Within DFT-r2SCAN, ZnTiHfB2 [Amm2] is found to have a resistivity at 300 K of 13.7 μΩ cm.
Within r²SCAN+rVV10, Zr2CBr2 MXene (wavelength: 633, thickness: 10) is found to have a least plasma energy over polarisations of 0.35 eV, an energy of the lowest plasmon of 1.71 eV and a width of the clear window above the lowest plasmon of 0.00 eV.
Within DFT-r2SCAN, ordered NaTa0.5Nb0.5S2 [P-6m2] is found to have a calculated band gap of 0.74 eV.
TlTe [P4/mmm] was studied in a learned potential, which relaxed it where DFT didn't, where its volume, as a learned potential alone relaxes it equals 31.03 Å³ per atom, its formation energy, as a learned potential alone relaxes it equals -0.156 eV per atom and its energy above rivals, as a learned potential alone relaxes it equals 71 meV per atom.
Within DD-r²SCANH with spin-orbit coupling, LiInGeS4 [I-4] is found to have a calculated band gap of 4.44 eV.
Within DFT-r2SCAN, Cs2SiOTe2 [P21/m] is found to have a net moment of 0.00 μB per atom.
Within DFT-r2SCAN, CuN3 [I41/amd] is found to have an energy of formation of 0.60 eV per atom. In experiments on CuN3 (I41/amd), the formation enthalpy is 281 kJ/mol.
RhNiSb [P4/nmm] was studied in DFT-r2SCAN, where its density equals 10.27 g/cm³, its cohesive energy equals 4.51 eV/atom and its states at Fermi level equals 0.141 per eV per atom.
Within PBEsol, Reuss's bound at 300 K, Ru2CaP2 [I4/mmm] is found to have a Reuss bulk modulus at 300 K by PBEsol of 103.1 GPa.
WBiK5O4 [R-3m] was studied in DFT-r2SCAN, where its volume equals 26.4 Å³ per atom.
Within DFT-r2SCAN, KHgCO3F [P-6] is found to have an energy of formation of -1.60 eV per atom.
Within DFT-r2SCAN, Os2LuGe2 [I4/mmm] is found to have a share of sunlight that a flat surface absorbs of 50 %, a plasmonic quality −ε1/ε2 at 633 nm of 0.00, a reflectance at 633 nm of 37 %, a transmittance of daylight through a film 10 nm thick of 42 %, a contrast of the reflectance between polarisations at 633 nm of 7 points and a ratio of the second-greatest to the greatest of the three principal plasma energies of 0.78.
HgRb2S2 [I4/mmm] was studied in DFT-HSE06, where its calculated least direct gap equals 3.10 eV.
GaLi3F6 [C2/m] was studied in DFT-r2SCAN, where its energy of formation equals -3.05 eV per atom.
MgBeGeSe4 [I-4] (temperature: 300, carriers: holes, doping: 19) was studied in DFT-r2SCAN, where its share of polar phonons in the pure crystal's scattering of holes at 300 K equals 89 %, its holes' deformation potential equals 0.8 eV and its electronic permittivity, as AMSET was given it equals 5.9.
LiTh2Ru3 [R-3m] was studied in DFT-r2SCAN, where its largest atomic moment equals 0.70 μB, its magnetisation equals 0.00 T, its size of the spin polarisation at Fermi level equals 0.0 % and its lead of parallel spins over the best other order equals -5 meV per magnetic atom.
TaCr4N5 [P-6m2] was studied in DFT-r2SCAN (remark: the magnetic order is undecided), where its net moment equals 0.00 μB per atom.
AlGaAu [F-43m] was studied in DFT-r2SCAN, where its net moment equals 0.00 μB per atom.
CrSeI [F-43m] was studied in r²SCAN+rVV10, where its largest atomic moment equals 2.98 μB, its magnetisation equals 0.43 T and its lead of parallel spins over the best other order equals 3.4 meV per magnetic atom.
Within DFT-r2SCAN, Na2ZnC2O6 [R-3] is found to have a ratio of the best direction's lattice thermal conductivity to the worst's at 300 K by the Boltzmann equation in r2SCAN of 1.14, a lattice thermal conductivity in its worst direction at 300 K by the Boltzmann equation in r2SCAN of 2.40 W/(m K), a mean width of the phonons, as a share of their frequency, at 300 K by the Boltzmann equation in r2SCAN of 4.5 %, a lattice thermal conductivity in its best direction at 300 K by the Boltzmann equation in r2SCAN of 2.72 W/(m K), a free path beyond which half of the heat is carried at 300 K by the Boltzmann equation in r2SCAN of 7.8 nm and a mean lattice thermal conductivity with one isotope of each element at 300 K by the Boltzmann equation in r2SCAN of 2.63 W/(m K).
Within DFT-r2SCAN, Ru2ErP2 [I4/mmm] is found to have a density of 9.37 g/cm³, an energy above competing phases of -22 meV/atom and a states at Fermi level of 0.35 per eV per atom.
CdNO3Cl [Pc] was studied in r²SCAN+rVV10, where its energy of formation equals -0.79 eV per atom.
Sm2O2S [P-3m1] (temperature: 300, carriers: holes, doping: 19) was studied in strained cells' stresses (PBEsol), where its longitudinal modulus, as AMSET was given it equals 208 GPa.
LuCl3 [P63/mmc] was studied in the Bethe-Salpeter equation (on r²SCAN's bands), where its total oscillator strength of the first bright exciton equals 1.70 per nm³, its height of the lowest singlet exciton above the lowest triplet equals 44.9 meV, its binding energy of the lowest singlet exciton by the Bethe-Salpeter equation equals 1.239 eV and its height of the first bright exciton above the lowest singlet equals 320 meV.